Calculated properties

| formula | symmetry | measured | functional | bulk modulus [GPa] |
|---|---|---|---|---|
| ScAgI4 | P2/m | - | DFT-LDA | 19 |
| ordered Na0.6Li0.4Cl | C2/m | - | DFT (PBE) | 26 |
| TiBaS2H2 | Pmm2 | - | PET-OMat-S (machine-learned potential) | 74 |
| BP | P6_3/mmc | BP (F-43m): bulk modulus = 172 GPa | r2SCAN+rVV10 | 73 |